At the DFT (PBE) level, OsTe2 (Pa-3) shows a mean atomic volume of 22.8 A^3/atom. In experiments on OsTe2 (Pa-3), the volume is 21.81 Å³/atom (diffraction).
At the SevenNet-l3i5 (machine-learned potential) level, NiAs-type SnCu (P63/mmc) (-2.4% biaxial strain in the (0001) plane) shows a mean atomic volume of 18.9 A^3/atom. As measured, unstrained SnCu (P63/mmc) has a volume of 19.33 Å³/atom (diffraction).